First-principles data

## (100) α-cristobalite SiO2 surface, 10.2 Å slab
non-SCC DFTB (tight binding) results
γ_surf: 1.10 J/m2
observed: SiO2 (amorphous): mean surface energy = 0.259 J/m² (296 K, heat of solution)

## Sr3ZrTiRuO9 [P3m1], La incorporated on the Sr sublattice (site 2 of 3), 16.7% La-doped
GGA-PBEsol results
a-axis lattice constant: 5.610 Å
lattice constant c: 6.901 Å
change in cell volume per atom: 0.143 %

## β-Si3N4 [P6_3/m], neutral vacancy on the Si sublattice, 42-atom simulation cell
GGA-PBEsol results
mean radial displacement of the defect's first coordination shell (positive outward): 0.094 Å
maximum host-atom displacement: 0.182 Å

## ordered Mg0.5Zn0.5Sc2O4 [F-43m]
SevenNet-l3i5 (machine-learned potential) results
ν_VRH: 0.293
longitudinal acoustic velocity (polycrystalline average): 7.745 km/s
speed of sound (shear waves, polycrystal): 4.192 km/s
θ_D from elastic constants: 604.6 K

## (10-10) AlInO3 surface [P6_3/mmc], 11.3 Å slab
GGA-PBEsol results
ionization potential: 5.63 eV

## (110) ordered Sn0.5Ge0.5Sb surface [I-42d], 11.5 Å slab
DFT-LDA results
WF: 4.31 eV

## (11-20) ordered Si0.5Ge0.25Sn0.25 surface [P3m1], film thickness: 4.1 Å, termination: H
HSE results
theoretical min. direct gap: 3.893 eV

## (001) IrPtSi2 surface [P2_1/m], 12.2 Å slab
GGA-PBE results
WF: 4.63 eV

## Bi2Sb4Se6Te3 [C2/m], atomically thin sheet, 1-layer slab
r2SCAN+D3(BJ) results
formation energy per atom: -0.19 eV atom⁻¹

## rutile GeO2 [P42/mnm], (001) surface, 11.6 Å film
PBE+D3(BJ) results
theoretical min. direct gap: 0.533 eV
observed: bulk GeO2 (rutile, P42/mnm): band gap = 4.68 eV

## portlandite (CaH2O2)
r2SCAN+D3(BJ) results
electron effective mass m*: 0.49 m₀

## Fe3PtPdNi [Amm2]
GGA-PBEsol results
N(E) within ~0.4 eV of E_F: 0.736 states/eV per atom
spin polarisation in the vicinity of the Fermi level: -40.45 %
maximum local spin moment: 2.849 μB

## MgLa2TiO6 [P21/c]
GGA-PBE results
atomic volume: 12.5 Å³/atom
observed: volume = 12.10 Å³/atom (diffraction)

## (11-20) B4 MgSe surface, 10.5 Å slab
r2SCAN+D3(BJ) results
remark: doubtful: it includes the strain energy of another functional's geometry
γ_surf: 0.62 J/m2

## (100) YRh2Ge2 surface [I4/mmm], 4.1 Å slab
r2SCAN+rVV10 results
N(E) within ~0.2 eV of E_F: 0.739 states/eV per atom

## IrO2 [Pa-3], (001) surface, 4.9 Å film
r²SCAN results
γ_surf: 2.01 J/m2

## Al4TaNb3O16 [Immm], neutral Al vacancy (site 1 of 2), 24-atom cell
DFT-LDA results
remark: doubtful: the moment doesn't fit the electron count, so bands are partly filled on this k-mesh
net magnetic moment of the simulation cell (spin only): 2.539 μB
maximum local spin moment: 0.394 μB

## TiO2(B), (100)-oriented surface, 5.8 Å slab
GGA-PBEsol results
conduction band minimum below the vacuum level: 4.62 eV
observed: TiO2 (rutile, P42/mnm): electron affinity = 3.9 eV (approximate)

## (001) MoFe2B4 surface [Immm], 18.8 Å slab
SevenNet-0 (machine-learned potential) results
γ_surf: 2.27 J/m2

## Cd2ZnTe3 [P3m1], neutral vacancy on the Cd sublattice (site 1 of 2), 24-atom simulation cell
GGA-PBE results
mean radial displacement of the defect's first coordination shell (positive outward): -0.214 Å
maximum host-atom displacement: 0.238 Å

## ordered Hg0.5Zn0.5S [P3m1], neutral Hg antisite on the Zn site, 36-atom simulation cell
r²SCAN results
mean radial displacement of the defect's first coordination shell (positive outward): 0.184 Å
maximum host-atom displacement: 0.189 Å

## (110) TiMoN surface [I4_1md], 5.9 Å slab
SCAN results
N(E) within ~0.2 eV of E_F: 0.872 states/eV per atom

## (10-10) Hf2TaC3 surface [P-3m1], 11.1 Å slab
GGA-PBEsol results
average distance from each atom to its closest neighbor: 2.168 Å
slab thickness d between the centres of the outermost atoms: 9.872 Å
minimum interatomic distance: 2.051 Å

## FeCo2Ni [Pmm2]
EAM (force field) results
atomic volume: 11.2 Å³/atom

## half-Heusler NbFeSb, neutral vacancy on the Nb sublattice, 24-atom simulation cell
GGA-PBE results
remark: doubtful: the moment doesn't fit the electron count, so bands are partly filled on this k-mesh
theoretical HOMO-LUMO energy gap ΔE_HL: 0.000 eV

## BaAg2SnSe4 [I222], (001) surface, 4.3 Å film
GGA-PBE results
conduction band minimum below the vacuum level: 4.02 eV

## (010) orthorhombic InS surface [Pnnm], 21.3 Å slab
GGA-PBEsol results
theoretical band gap E_g: 0.00 eV
observed: bulk InS (orthorhombic, Pnnm): band gap = 2.11 eV (single crystal, 10 K, optical absorption)

## Li2PtH4 [I4/mmm]
GGA-PBE results
calculated density: 5.298 g/cm3
average distance from each atom to its closest neighbor: 1.817 Å
a-axis lattice constant: 4.798 Å
lattice constant c: 5.801 Å
mean nearest-neighbour (NN) distance of lithium for a coordination number of 8: 2.232 Å

## NaTlO2 [R-3m], Cd substituting for Tl, 1 in 7
GGA-PBE results
remark: doubtful: it includes the strain energy of another functional's geometry
substitution energy: 0.40 eV

## Mg2Cd3HgTe6 [C2]
r²SCAN results
electron effective mass m*: 0.12 m₀

## MoGeSi [I4mm], neutral vacancy on the Mo sublattice, pure-element reservoirs, 27-atom supercell
DFT-LDA results
formation energy E_f: 3.18 eV

## HfPtS2Se2 [Pm], neutral S antisite on the Pt site, 24-atom simulation cell
HSE06@PBE results
theoretical max. energy gap near E_F: 1.196 eV
theoretical HOMO-LUMO energy gap ΔE_HL: 1.196 eV